## intermetallic TaAl2 (Pnma)
r²SCAN results
bulk modulus: 150 GPa

## Mg2ZrCu (I4/mmm)
r²SCAN results
bulk modulus: 72 GPa

## BeCdSi2As4 (I-4)
r²SCAN results
bulk modulus: 75 GPa

## intermetallic LuZnSn (P63/mmc)
r²SCAN results
bulk modulus: 73 GPa

## Ti3SiO (Cmcm)
r²SCAN results
bulk modulus: 182 GPa

## Cr2AlC MAX phase (P63/mmc)
PBEsol results
bulk modulus: 203 GPa
experiment: bulk modulus = 166 GPa (compression in a diamond-anvil cell)

## Bi2NiO6 (P312)
r2SCAN+U results
bulk modulus: 141 GPa

## perovskite HoScO3
r2SCAN+rVV10 results
bulk modulus: 187 GPa

## Mg3VO4 (magnesium vanadium oxide) (I4/mmm)
r2SCAN+U results
bulk modulus: 172 GPa

## ordered CdSiAs0.5P1.5 (C2)
r2SCAN+rVV10 results
bulk modulus: 82 GPa

## TlCuTiS3 (thallium copper titanium sulfide) (P21/m)
r2SCAN+rVV10 results
bulk modulus: 48 GPa

## VPtB (vanadium platinum boride) (Cmcm)
r²SCAN results
bulk modulus: 260 GPa

## SnWO4 (tin tungsten oxide) (Pnna)
r²SCAN results
bulk modulus: 82 GPa
experiment: bulk modulus = 73.6 GPa (synchrotron powder XRD in a diamond-anvil cell)

## MnSn(BO3)2 (R-3)
r2SCAN+U results
bulk modulus: 153 GPa

## Sc3Zr2Sb3 (scandium zirconium antimonide) (P63/mcm)
r2SCAN+rVV10 results
bulk modulus: 96 GPa

## Ti3GaC (titanium gallium carbide) (Cmcm)
r²SCAN results
bulk modulus: 157 GPa